First-principles data

According to MACE-MPA-0+D3(BJ) (machine-learned potential), Hg4PbCdSe2Te4 (space group C2) (remark: doubtful: it relaxed to a cell whose proportions differ from the given one's by over 8%) has a volume per atom of 29.9 Å³/atom.
According to PBE0-1/3, lithium thiogallate (space group I-42d) has a volume per atom of 19.8 Å³/atom. In the lab, LiGaS2 (Pna21) shows a volume of 20.01 Å³/atom (diffraction).